DFT results

## C8H10N2O6 [P1], under uniaxial strain of +2.4% in the [100] direction
rVV10 results
volume: 9 Å³/atom
observed: unstrained C8H10N2O6 (P1): volume 9.63 Å³/atom (293 K, diffraction)

## Bi2LaInO6 [R3]
MACE-MPA-0+D3(BJ) (machine-learned potential) results
bulk modulus: 84 GPa

## Ir5Ni2Ge4 [P3m1]
r2SCAN meta-GGA results
volume: 15 Å³/atom

## COSe [R3m], external pressure of 4 GPa
rev-vdW-DF2 results
mean electron mass: 1.39 m_e

## CoNi5In2 [I4/mmm]
AM05 results
volume: 12 Å³/atom

## TaMnSe5 [P2_1/m], under uniaxial strain of +0.75% in the [010] direction
HSE12s results
remark: not the ground state
largest spin moment on one atom: 4.259 μB

## Ti4RuFe3 [I4/mmm], (001) in-plane biaxial strain of -2.25%
vdW-DF3-opt1 results
density of states within about 0.4 eV of the Fermi level: 0.475 states/eV per atom
energy relative to the unstrained cell: 19.17 meV/atom
mean in-plane stress, positive in tension: -10.92 GPa

## HgAlSbSe [R3m]
PET-OMat-S (machine-learned potential) results
lowest optical phonon at the zone centre (negative if imaginary): 29.21 cm⁻¹